Task: estimate the r2SCAN+rVV10 shifted to the HSE06 gap result for triclinic C₂₄H₃₀S₂Se₄ in P1̄, no. 2.
Answer: calculated onset–gap separation (E_onset − E_gap) 0.46 eV, lowest photon energy with direct absorption coefficient α_dir ≥ 10 μm⁻¹ 2.25 eV, linear absorption coefficient (direct transitions, 589 nm) 0.83 per μm and photovoltaic efficiency limit of a 0.5 μm film from direct optical transitions 14.2 %

Q: What does r2SCAN+rVV10 give for C10H17Br2N3 in P21?
A: The V/N is 9.9 A^3/atom.

Q: What does r²SCAN give for orthorhombic Zn₅Rh₅Sr₂ in Pmmm, no. 47?
A: The ρλ figure of merit along the worst transport axis is 27.0 ×10⁻¹⁶ Ω m².

Task: estimate the r2SCAN+rVV10 result for monoclinic HfEr₂K₂Se₆ in C2/m, no. 12.
Answer: formation energy from the elements -1.91 eV/atom

Task: estimate the r²SCAN result for trigonal AlCaSi₂ in P3̄m1, no. 164.
Answer: average Bader charge of Ca 1.38 e, average Bader charge of Al 1.90 e and average Bader charge of Si -1.64 e

Q: What does r²SCAN give for trigonal CsNpAs₂O₈ in P3̄, no. 147?
A: The Np spin moment magnitude (with SOC) is 1.61 μB and the total spin magnetization with SOC is 1.78 μB per formula unit.

Task: estimate the r²SCAN result for monoclinic Ti₄CaSr₃O₁₂ in C2, no. 5.
Answer: effective mass of electrons 0.87 m_0

Task: estimate the r2SCAN shifted to the HSE06 gap result for beta-TeO₃.
Answer: lowest photon energy with direct absorption coefficient α_dir ≥ 1 μm⁻¹ 3.37 eV, calculated onset–gap separation (E_onset − E_gap) 0.43 eV, lowest photon energy with direct absorption coefficient α_dir ≥ 10 μm⁻¹ 4.01 eV, linear absorption coefficient (direct transitions, 589 nm) 0.00 per μm and photovoltaic efficiency limit of a 0.5 μm film from direct optical transitions 2.1 %

Task: estimate the r²SCAN result for Sr3Ni6As2P4 in Immm.
Answer: ħω_p 4.00 eV, rms band velocity at the Fermi level 4.20 ×10⁵ m/s, ρ·λ 13.8 ×10⁻¹⁶ Ω m², smallest principal plasma frequency 2.90 eV, ωp,max 4.93 eV and resistivity–mean free path product along the best axis 9.18 ×10⁻¹⁶ Ω m²

Q: What does r2SCAN shifted to the HSE06 gap give for tetragonal Li₃NaGeO₄ in I4₁/a, no. 88?
A: The lowest photon energy with direct absorption coefficient α_dir ≥ 1 μm⁻¹ is 5.91 eV, the calculated onset–gap separation (E_onset − E_gap) is 0.27 eV, the lowest photon energy with direct absorption coefficient α_dir ≥ 10 μm⁻¹ is 6.29 eV, the linear absorption coefficient (direct transitions, 589 nm) is 0.00 per μm and the photovoltaic efficiency limit of a 0.5 μm film from direct optical transitions is 0.0 %.

Task: estimate the r²SCAN result for tetragonal In₂Pd₉La in P4/mmm, no. 123.
Answer: ħω_p 3.25 eV, rms band velocity at the Fermi level 3.49 ×10⁵ m/s, ρ·λ 19.7 ×10⁻¹⁶ Ω m², smallest principal plasma frequency 2.47 eV, ωp,max 3.57 eV and resistivity–mean free path product along the best axis 17.9 ×10⁻¹⁶ Ω m²

Q: What does GW (G₀W₀@r2SCAN) give for Ag2HfF6 in P-62m?
A: The calculated bandgap energy is 5.75 eV.

Task: estimate the r2SCAN+rVV10 result for Sr2Ge2Sb in P4/mbm.
Answer: magnitude of CQ(Ge) 54.5 MHz, highest zero-field quadrupole resonance frequency of the Ge nuclei 8.89 MHz, principal component of the electric field gradient at the antimony site -36.7 ×10²¹ V/m², Sb quadrupolar asymmetry parameter ηQ 0.00, magnitude of CQ(Sb) 482 MHz and highest zero-field quadrupole resonance frequency of the Sb nuclei 145 MHz

Task: estimate the r²SCAN result for orthorhombic CoYC₂ in Cmcm, no. 63.
Answer: real permittivity ε′ at 633 nm 5.4 and imaginary part of the dielectric function at 633 nm 17

Task: estimate the r²SCAN result for Nb14WGe in Cmmm.
Answer: Nb–W nearest-neighbor distance 2.79 Å, Nb–Ge nearest-neighbor distance 2.82 Å and shortest Nb–Nb distance 2.82 Å

Task: estimate the r²SCAN result for La2FeAgN in P4/mmm.
Answer: unscreened Drude plasma energy 3.18 eV, minimum unscreened plasma energy over polarizations 3.10 eV, lowest plasmon energy 11.29 eV, absorptance averaged over the solar spectrum in the opaque limit 47 %, visible transmittance T_vis at a film thickness of 10 nm 32 % and width of the energy range where the principal components of Re ε differ in sign 0.00 eV

Q: What does r²SCAN give for rhombohedral RhTa₂C in R3̄m, no. 166?
A: The λ at the reflectance dip is 440 nm and the reflectance at the local minimum of the reflection spectrum is 44 %.

Q: What does r²SCAN give for cubic AlGaGe in F4̄3m, no. 216?
A: The density of states at the Fermi level is 0.17 per eV per atom.

Q: What does r2SCAN+U give for quadruple perovskite Ru₄Cu₃PrO₁₂?
A: The average atomic basin volume of praseodymium from Bader analysis is 15.0 Å^3, the average atomic basin volume of copper from Bader analysis is 9.9 Å^3, the average atomic basin volume of ruthenium from Bader analysis is 10.6 Å^3 and the average atomic basin volume of oxygen from Bader analysis is 10.3 Å^3.

Task: estimate the r2SCAN+rVV10 result for triclinic C₁₂H₆F₂N₂O₂ in P1̄, no. 2.
Answer: C 2p orbital occupancy per atom 2.5, occupied C 2p band centre relative to the VBM -5.49 eV, H 1s orbital occupancy per atom 0.6, occupied H 1s band centre relative to the VBM -6.87 eV, O 2p orbital occupancy per atom 3.9 and occupied O 2p band centre relative to the VBM -5.81 eV

Task: estimate the r²SCAN result for L21 AlTaCo₂.
Answer: bulk modulus 215 GPa

Task: estimate the r²SCAN result for orthorhombic CrBa₂N₃ in Cmcm, no. 63.
Answer: net magnetization 0.00 μB/atom

Task: estimate the r2SCAN + spin-orbit coupling result for orthorhombic SbOF₃ in P2₁2₁2₁, no. 19.
Answer: VB spin splitting 1 meV and conduction band spin-splitting energy 0.00 meV

Q: What does r²SCAN give for 119Sn Mössbauer spectroscopy of monoclinic Sn₃Ir₂ in C2/c, no. 15?
A: The average Mössbauer isomer shift (IS) referenced to CaSnO₃ or SnO₂ is 1.90 mm/s.

Task: estimate the r²SCAN result for tetragonal NbAs in I4₁md, no. 109.
Answer: absorption cross section per unit volume of a small sphere in water from 400 to 700 nm 11 μm²/μm³ and absorption cross section per unit volume of a small sphere in water from 700 to 1350 nm 3.9 μm²/μm³

Task: estimate the HSE06 result for orthorhombic KClO₃ in Pnma, no. 62.
Answer: calculated bandgap energy 7.33 eV
When KClO3 (P21/m) is measured, the band gap is 8.0 eV (reflection and photoemission yield spectra).

Task: estimate the HSE06 result for TlCrTe2 in P-3m1.
Answer: calculated bandgap energy 0.00 eV

Task: estimate the r2SCAN+rVV10 result for monoclinic La₂Cl₅ in P2₁/m, no. 11.
Answer: ratio of bulk to shear moduli (K/G) 2.04, longitudinal sound velocity vL 3.81 km s⁻¹, S-wave velocity VS 2.08 km s⁻¹, average sound velocity 2.32 km s⁻¹, Debye temp. 228 K and minimum phonon thermal conductivity 0.48 W/(m·K)

Task: estimate the r²SCAN result for orthorhombic Cu₃Zr₂Sc₃ in Immm, no. 71.
Answer: average Bader charge of Sc 1.47 e, average Bader charge of Zr 0.06 e and average Bader charge of Cu -1.51 e

Task: estimate the r2SCAN shifted to the HSE06 gap result for monoclinic RuAgF₇ in P2₁/c, no. 14.
Answer: calculated onset–gap separation (E_onset − E_gap) 0.00 eV, lowest photon energy with direct absorption coefficient α_dir ≥ 10 μm⁻¹ 2.68 eV, linear absorption coefficient (direct transitions, 589 nm) 0.00 per μm and photovoltaic efficiency limit of a 0.5 μm film from direct optical transitions 9.2 %

Q: What does r²SCAN give for tetragonal Y₄GeAs₂ in I4̄2d, no. 122?
A: The principal component of the electric field gradient at the arsenic site is 8.05 ×10²¹ V/m², the As quadrupolar asymmetry parameter ηQ is 0.11, the magnitude of CQ(As) is 60.5 MHz and the highest zero-field quadrupole resonance frequency of the As nuclei is 30.3 MHz.

Task: estimate the r²SCAN result for hexagonal AlTi₆P₂ in P6̄2m, no. 189.
Answer: bulk modulus 144 GPa